According to MACE-MPA-0+D3(BJ) (machine-learned potential), zircon-type BNbO<sub>4</sub> has a mean atomic volume of 9.0 A^3/atom. In the lab, it shows a volume of 8.81 Å³/atom (diffraction).